DFT results

At the PET-OMat-S+D3(BJ) (machine-learned potential) level, C10H16N4O4 in No. 14 (P = 1 GPa) shows an atomic volume of 9 Å³/atom. In the lab, C10H16N4O4 (P21/c) at ambient pressure shows a volume of 9.65 Å³/atom (diffraction). At the r2SCAN meta-GGA level, Co2ZrGe3 in No. 139 shows an atomic volume of 15 Å³/atom. At the DFT (PBEsol) level, BaYNaTe3 in Cmcm shows an atomic volume of 33 Å³/atom. According to r2SCAN meta-GGA, Hf3Fe2Ni in I4/mmm (I4/mmm order with 56% unlike pairs) has an atomic volume of 15 Å³/atom. At the r2SCAN+D3(BJ) level, CSe2 in No. 64 shows an atomic volume of 29 Å³/atom. At the HSE06+D3 level, C2H3InClN in No. 11 (P = 0.5 GPa) shows an atomic volume of 16 Å³/atom. At the DFT (PBEsol) level, Hf4MgN2O in P-6m2 shows an atomic volume of 14 Å³/atom. According to HSE06 hybrid DFT, Zn5Hg3S6Te2 in No. 156 (+1% uniaxial strain parallel to [0001]) has an atomic volume of 24 Å³/atom.